First-principles data

Crystal, Space group, System, Theory, Theoretical energy band gap [eV], lab value
MoSi₂C₃(010) surface, Imm2, 9.6 Å thick layer, PBEsol, 0.0, -
SrH₂(111) surface, Fm-3m, 16.9 Å thick layer, HSE06@PBE, 2.2, -
MgAl₂(100) surface, Cmcm, 8.3 Å thick layer, LDA, 0.0, -
CsRbLiInCl₆, R3m, -, r²SCAN, 4.0, -
Ta₃MoCo₂, Fmm2, -, vdW-DF-cx, 0.0, -
ordered SnS₀.₅Se₀.₅(100) surface, Pmn2₁, 8.2 Å thick layer, PBE, 0.9, -
zinc-blende ZnSe, F-43m, "(110) surface, 12.0 Å film", GLLB-SC, 3.0, "bulk ZnSe (zincblende, F-43m): band gap = 2.7 eV (298 K)"
chalcopyrite MgSiN₂(110) surface, -, 8.2 Å thick layer, HSE06@PBE, 3.8, "bulk MgSiN2 (wurtzite-type superstructure, orthorhombic, Pna21): band gap = 5.6 eV (powder, X-ray absorption and emission spectroscopy)"
ordered Cd₀.₄Zn₀.₆S₀.₆Te₀.₄(11-20) surface, R3m, 8.2 Å thick layer, PBEsol, 1.6, -
scotlandite (PbSO₃), -, "(010) slab, 10.6 Å thick layer", HSE06@PBE, 4.2, -
ordered W₀.₅Mo₀.₅Si₂(100) surface, Cmmm, 11.2 Å thick layer, PBEsol, 0.0, -
WN, P63mc, "(10-10) surface, 9.9 Å film", r²SCAN, 0.0, -
H₅As₃O₁₀, P-1, "nanosheet, 2 ML", PBEsol+D3(BJ), 3.2, -
CaMg2Bi2, P-3m1, "(0001) surface, 7.6 Å film", PBE0@PBE, 1.9, -
3R-GaSe, -, -, HSE06@PBE, 1.4, band gap = 2.0 eV
MgZn2CdO4, Pm, -, mBJ, 2.5, -
MgSn₅O₆, Pm, "nanosheet, layer number N = 1", HSE06@PBE, 3.6, -
Ga5As2Sb3, Imm2, -, PBEsol, 0.0, -
HfNb₂VC₄(11-20) surface, R3m, 4.7 Å thick layer, PBEsol, 0.0, -
2H-GaSb(11-20) surface, -, 8.6 Å thick layer, PBE+D3(BJ), 1.0, "GaSb (P63mc): band gap = 0.84 eV (nanostructure, monochromated valence EELS onset)"
GaVS₄, Cmcm, -, GLLB-SC, 1.0, -
Zr₄CN, Cmmm, -, PBE, 0.0, -
CuTiO2, R-3m, "(11-20) surface, 8.7 Å film", PBEsol, 0.0, -
In₉AlGa₂Te₃Se₉, P31m, -, PBE+D3(BJ), 0.2, -